Simulation summary

Within optB86b-vdW, Mn₃Ti₂W [P4/mmm, tetragonal] is found to have a spin polarisation in the vicinity of the Fermi level of -14.88 % and a largest local spin magnetic moment μ_spin of 0.439 μ_B.
Within HSE06+D3(BJ), a Si substitutional on N (Si_N) in β-CCuNS [P6₃mc, hexagonal] (1 in every 8 substituted) is found to have a calculated width of the largest electronic gap close to EF of 1.940 eV, a calculated ε(lowest unoccupied) − ε(highest occupied) of 0.000 eV, a M_tot per cell of 1 μ_B and a largest local spin magnetic moment μ_spin of 0.147 μ_B. In the lab, undoped CCuNS (P63mc) shows a band gap of 3.6 eV.
Within MS-PBEl, Cs4CuAgAs2 [C2/m] is found to have a formation energy per atom of -0.32 eV atom⁻¹.
Within DFT-PBEsol, an AsFLaRh(101) slab [P4/nmm, tetragonal] (10.9 Å thin film) is found to have an electron work function of 3.76 eV.